Calculated properties

r²SCAN-L run on IrAu3 (space group #221) finished: average volume per atom = 17.1 Å³ per atom
HISS run on Pd7Cd (space group Fm-3m), -1.2% uniaxial strain along [110] finished: average volume per atom = 15.4 Å³ per atom
r²SCAN+SOC run on Sr4MgAg (space group #123) finished: average volume per atom = 40.4 Å³ per atom
r²SCAN+rVV10 run on Sn2Pb2S2TeSe (space group #6), [100] axis strained uniaxially by +1.2% finished: average volume per atom = 28.7 Å³ per atom
r²SCAN+SOC run on Hf4RhZn (space group #123), +3% (001) biaxial strain finished: average volume per atom = 19.5 Å³ per atom
PET-OMat-S (machine-learned potential) run on AgGaSe2 (space group P3m1) finished: average volume per atom = 26.5 Å³ per atom; vs measured: AgGaSe2 (I-42d): volume = 24.42 Å³/atom (diffraction)
PBEsol run on SbNbO4 (space group #14) finished: average volume per atom = 13.6 Å³ per atom; vs measured: SbNbO4 (Pna21): volume = 13.47 Å³/atom (diffraction)
r²SCAN run on CuPd (space group #187) finished: average volume per atom = 13.4 Å³ per atom; vs measured: CuPd (Pm-3m): volume = 13.34 Å³/atom (diffraction)